First-principles data

PET-OMat-S (machine-learned potential) run on orthorhombic NiPt2Fe (Cmmm, No. 65) finished: atomic volume = 13 Å3/atom
PBEsol run on tetragonal HfZn4SiO8 (I-4, No. 82) finished: atomic volume = 12 Å3/atom
LDA run on trigonal GeBi4Te7 (P-3m1, No. 164) finished: atomic volume = 32 Å3/atom
r²SCAN run on cubic nickel beryllide (Pm-3m, No. 221) finished: atomic volume = 9 Å3/atom
PBE run on rhombohedral Ni4CoSi10 (R-3m, No. 166), [0001] axis strained uniaxially by -0.75% finished: atomic volume = 13 Å3/atom
PBEsol run on tetragonal NbAlSr3O7 (I4mm, No. 107) finished: atomic volume = 13 Å3/atom
PBEsol run on stannite HgCu2GeS4, [110] axis strained uniaxially by +1.5% finished: atomic volume = 20 Å3/atom; vs experiment: unstrained HgCu2GeS4 (I-42m): volume = 19.84 Å³/atom (diffraction)
PET-OMat-S (machine-learned potential) run on tetragonal AgNiCo2 (I4/mmm, No. 139) finished: atomic volume = 13 Å3/atom
GFN1-xTB (tight binding) run on monoclinic Sn2Si3 (Cm, No. 8) finished: atomic volume = 26 Å3/atom
PBEsol run on orthorhombic GaIn3AsSb3 (Pmm2, No. 25) finished: atomic volume = 31 Å3/atom
LDA run on orthorhombic CrMgPBr (Pmm2, No. 25) finished: atomic volume = 24 Å3/atom
PBE run on tetragonal GaAlAg2Te4 (I-4, No. 82) finished: atomic volume = 32 Å3/atom
PBE+D3(BJ) run on orthorhombic elemental iodine (Fmmm, No. 69), at 2 gigapascals finished: atomic volume = 36 Å3/atom; vs experiment: I (Cmce) at ambient pressure: volume = 41.15 Å³/atom (100 K, diffraction)
GFN1-xTB (tight binding) run on trigonal Mo2SSe3 (P3m1, No. 156) (remark: doubtful: it relaxed to a cell whose proportions differ from the given one's by over 8%) finished: atomic volume = 20 Å3/atom
PBE run on monoclinic FeCsTe2 (C2/c, No. 15) finished: atomic volume = 40 Å3/atom
PET-MAD-S 1.6 (machine-learned potential) run on trigonal AlGa3Sb4 (P3m1, No. 156) finished: atomic volume = 29 Å3/atom
rSCAN run on trigonal elemental selenium (P3_121, No. 152) finished: atomic volume = 29 Å3/atom; vs experiment: volume = 27.10 Å³/atom (diffraction)
PET-OMat-S (machine-learned potential) run on tetragonal Zr2SrBaO6 (P4/mmm, No. 123) finished: atomic volume = 15 Å3/atom
PBEsol run on trigonal Al2Ta3Hf3C4 (P3m1, No. 156) finished: atomic volume = 14 Å3/atom
PBE+D3(BJ) run on trigonal Ga2TeSe (P-3m1, No. 164), P-3m1 configuration, 10% heteroatomic pairs finished: atomic volume = 27 Å3/atom
PBE run on ψ-In2Au3 finished: atomic volume = 22 Å3/atom
LDA run on hexagonal Cd2MgS3 (P6_3mc, No. 186), at 1.5 gigapascals finished: atomic volume = 23 Å3/atom
r²SCAN run on monoclinic Cu3Pt (C2/m, No. 12), (100) biaxial strain, ε = -1.5% finished: atomic volume = 12 Å3/atom
PET-MAD-S 1.6 (machine-learned potential) run on ScTaO4 (P21) finished: atomic volume = 11 Å3/atom
PBE run on monoclinic Au3Li2F6 (C2/m, No. 12) finished: atomic volume = 15 Å3/atom
PBE run on MoSi2-type Al2Os, (001) biaxial strain, ε = +0.8% finished: atomic volume = 14 Å3/atom
PBE run on tetragonal ZnLaSbS (P4/nmm, No. 129) finished: atomic volume = 26 Å3/atom
MACE-MPA-0 (machine-learned potential) run on monoclinic Ta2ScYO8 (P2, No. 3), [100] axis strained uniaxially by +1.5% finished: atomic volume = 13 Å3/atom
PBE run on Mo3NiB3 (Cmcm) finished: atomic volume = 10 Å3/atom
PBE run on monoclinic Sn9C (Cm, No. 8) finished: atomic volume = 32 Å3/atom
LDA run on orthorhombic ReTa (Cmmm, No. 65), [010] axis strained uniaxially by +1% finished: atomic volume = 16 Å3/atom
PBE run on W5Mo2C7 (Cm) finished: atomic volume = 10 Å3/atom